Simulation summary

According to DFT (PBEsol), AlAsInP (R3m) has a volume per atom of 24.0 Å3/atom.

At the DFT (PBEsol) level, Y2GaN3 (P-3m1) (at 10 GPa) shows a volume per atom of 12.0 Å3/atom.

According to CHGNet 0.3.0 (machine-learned potential), GeO$_{4}$Si (Pc) (+3% (001) biaxial strain) has a volume per atom of 16.3 Å3/atom.

According to MACE-MPA-0 (machine-learned potential), intermetallic TiCoCu$_{2}$ (P4mm) (+1.5% (001) biaxial strain) has a volume per atom of 12.9 Å3/atom.

At the PET-MAD-S 1.6 (machine-learned potential) level, 4H-C shows a volume per atom of 5.6 Å3/atom. When C (Fd-3m) is measured, the volume is 5.67 Å³/atom (313 K, diffraction).

At the PBE+U level, cesium cobalt zirconium fluoride (Cs$_{2}$Co$_{3}$ZrF$_{12}$) (R$\bar{3}$m) shows a volume per atom of 17.8 Å3/atom.

At the r²SCAN+D3(BJ) level, cadmium aluminum tin oxide (CdAl$_{2}$SnO$_{6}$) (P$\bar{3}$m1) shows a volume per atom of 11.5 Å3/atom.

According to PET-OMat-S (machine-learned potential), vanadium niobium oxide (VNbO$_{4}$) (I$\bar{4}$m2) has a volume per atom of 12.9 Å3/atom.

At the PET-MAD-S 1.6 (machine-learned potential) level, lithium hafnium oxide (Li$_{8}$HfO$_{6}$) (R$\bar{3}$) (at a pressure of 12 GPa) shows a volume per atom of 8.0 Å3/atom.

According to MACE-MPA-0 (machine-learned potential), rhenium molybdenum oxide (ReMoO$_{5}$) (Cc) (+1% (100) biaxial strain) has a volume per atom of 12.3 Å3/atom.

According to DFT (PBEsol), Ge$_{5}$Si$_{6}$Sn$_{5}$ (Cm) (+2.25% (001) biaxial strain) has a volume per atom of 25.7 Å3/atom.

According to PET-OMat-S (machine-learned potential), cubic I6 Pd1 Rb2 (#225) has a volume per atom of 41.7 Å3/atom. Measurements on it find a volume of 38.87 Å³/atom (diffraction).

According to MACE-MPA-0 (machine-learned potential), GeN$_{2}$OSi (P2$_{1}$) (-1.5% (010) biaxial strain) has a volume per atom of 12.9 Å3/atom.

According to DFT (PBEsol), scandium oxide (Sc$_{2}$O$_{3}$) (R3m) (+0.5% uniaxial deformation along [1$\bar{1}$00]) has a volume per atom of 12.1 Å3/atom. As measured, unstrained Sc2O3 (Ia-3) has a volume of 11.80 Å³/atom (diffraction).

According to DFT (PBEsol), beta-N$_{4}$Si$_{3}$ (P6$_{3}$/m) (initial space group P63/m) has a volume per atom of 10.5 Å3/atom. In the lab, it shows a volume of 10.39 Å³/atom (200 K, diffraction).

According to SevenNet-l3i5 (machine-learned potential), CNZr$_{2}$ (P4/mmm) (-2.4% (001) biaxial strain) has a volume per atom of 12.3 Å3/atom.